First-principles data

- CdZnSe2 [R3m]: HSE06@PBE theoretical band gap 1.43 eV; vs measured: CdZnSe2 (alloy, F-43m): band gap = 2.1 eV (experimental value quoted from Adachi's 2009 compilation)
- Sn7S2Se5 [C2/m], (100) surface, 8.4 Å film: DFT (r2SCAN) CBM depth below vacuum 4.60 eV
- Si3GeSn2 [Imm2, orthorhombic]: DFT (PBEsol) formation energy from the elements 0.12 eV atom⁻¹
- Si4C3Ge(010) surface [Cm, monoclinic], 8.1 Å thick layer: PBE+D3 CBM depth below vacuum 4.23 eV
- ordered Ge1.5Si1.5N4 [P-6, hexagonal], Al atom occupying a Ge lattice site (Al_Ge), doped with 16.7% aluminum: WC (remark: doubtful) theoretical width of the largest electronic gap close to EF 3.283 eV
- WMoAgAl5 [P4/mmm, tetragonal]: DFT (LDA) (remark: doubtful: the average over energy may be far from the value at the Fermi level itself, and can even change the other way) electronic density of states near the Fermi level (within about 0.4 eV) 0.249 states/eV per atom
- GaAl5PAs5 [P3m1, trigonal]: DFT (LDA) electronic density of states near the Fermi level (within about 0.4 eV) 0.314 states/eV per atom
- cristobalite-type aluminium orthophosphate [I-4, tetragonal]: PBE0@PBE theoretical minimum direct band gap 8.236 eV
- MnCl3 [P3212]: r2SCAN+rVV10 (remark: not the ground state) mean atomic volume 23.0 Å3/atom
- ZrTi2N3(110) surface [I4/mmm, tetragonal], 6.5 Å thick layer: DFT (LDA) workfunction 3.06 eV
- ordered W0.5Mo0.5SSe [Pm, monoclinic], vanadium atom occupying a Mo lattice site (site 2 of 2), substitution level 1/4: DFT (PBE) theoretical E_LUMO − E_HOMO 0.000 eV
- Li4CuAg3S4 [I-42m, tetragonal]: DFT (r2SCAN) B0 60 GPa